DFT results

C5FeSe5 (C2/c, #15)
functional: r2SCAN+rVV10
computed band gap: 1.7 eV

Al2CuNiCo (P3m1, #156), pressure: 6 GPa
functional: HLE17
computed band gap: 0.0 eV

Ta2HgO6 (P4_2/mnm, #136)
functional: BEEF-vdW
computed band gap: 2.2 eV

LiRbGeF6 (P312, #149), +3% biaxial strain in (11-20), no Poisson relaxation
functional: hybrid DFT (HSE06)
computed band gap: 8.5 eV

CdCr2C (R3m, #160), keeping the Cr2AlC lattice
functional: DFT (PBEsol)
computed band gap: 0.0 eV

Sc2S3 (Fddd, #70), +1.6% uniaxial deformation along [001], cell otherwise fixed
functional: LC-ωPBE
computed band gap: 6.8 eV
lab value: Sc2S3 (Fddd): optical gap 2.53 eV (at an unstated temperature, by diffuse reflectance, on a powder)

Pd2ZrBaSb2 (P-3m1, #164), ε_biax = -3% in the (0001) plane
functional: hybrid DFT (HSE06)
computed band gap: 0.0 eV

C4H4N8O2 (P2_1/c, #14)
functional: HISS
computed band gap: 4.0 eV